At the PET-MAD-S 1.6 (machine-learned potential) level, Al4GaN3As2 (space group P1) shows an incompressibility of 132 GPa.
According to DFT (PBEsol), Nb3ZnMgIn (space group I4/mmm) has a mean atomic volume of 17.5 Å^3/atom.
At the r2SCAN meta-GGA level, Y5GaGe3 (space group Cm) shows a mean atomic volume of 24.0 Å^3/atom.
According to r2SCAN meta-GGA, a Ti-on-Sc substitution (Ti_Sc) in ScTaCr4 (space group F-43m) (substituted fraction x = 1/4) has a substitution energy E_sub of -0.77 eV.
According to HSE06 hybrid DFT, an ordered NaIn0.5Ga0.5Se2(100) slab (space group I-4) (slab thickness = 6.7 Å) has a surface energy σ of 0.41 J/m^2.
At the DFT (PBEsol) level, a Ni-on-Ga substitution (Ni_Ga) in MAX-phase V2GaC (substituted fraction x = 1/8) shows a substitution energy E_sub of 0.91 eV.
According to r²SCAN+rVV10, a neutral Pd monovacancy (V_Pd) (next to 8 Pd and 6 Sn) in Mn2Pd7Sn3 (space group I4/mmm) (24-atom supercell) has a density of states within about 0.4 eV of the Fermi energy of 0.414 states/eV per atom, a near-E_F spin polarization of -8.71 %, a net spin magnetisation per cell of 17.69 μB and a highest spin moment of any atom of 4.287 μB.
According to DFT-LDA, a PdNi2Sn4(001) slab (space group C2/m) (slab thickness = 15.2 Å) has a work function Φ of 4.36 eV.
At the r2SCAN meta-GGA level, neutral Ge on the Co site (Ge_Co) in CoNiZnGe (space group F-43m) (32-atom supercell) (remark: doubtful) shows a net spin magnetisation per cell of 9.666 μB.
At the BEEF-vdW level, neutral Na on the Sr site (Na_Sr) in NaSr2Ta3O9 (space group P-3m1) (30-atom supercell, elemental reference states) (remark: doubtful: it includes the strain energy of another functional's geometry) shows a formation energy of 0.93 eV.
According to HSE06 hybrid DFT, an ordered Ga0.6Al0.4As0.8Sb0.2(010) slab (space group Cm) (slab thickness = 6.1 Å) has a calculated E_gap of 0.76 eV.
At the PET-OMat-S (machine-learned potential) level, a Ga-on-Al substitution (Ga_Al) (site 1 of 2) in InAl2BP4 (space group R3m) (substituted fraction x = 1/8) shows a substitution energy E_sub of 0.44 eV.
According to HSE06 hybrid DFT, Ag2HgI4 (space group I-42m) has a calculated direct band gap of 2.357 eV. Experiment gives Ag2HgI4 (I-4) a band gap of 2.45 eV (nanostructure, diffuse reflectance).
According to DFT-LDA, the (010) surface of Pt2B (space group Pnnm) (13.9 Å film) (remark: doubtful) has a density of states within about 0.2 eV of the Fermi energy of 0.303 states/eV per atom.
At the TM level, an Y-on-In substitution (Y_In) (6-fold site) in Ni2In3 (space group P-3m1) (16.7% Y doping) shows a density of states within about 0.4 eV of the Fermi energy of 0.419 states/eV per atom.
According to MS0, substitutional Zn on the B site (site 2 of 2) in GaBP₂ (space group P3m1) (on 1 of 8 sublattice sites) (remark: doubtful: it includes the strain energy of another functional's geometry) has a substitution energy E_sub of 0.68 eV.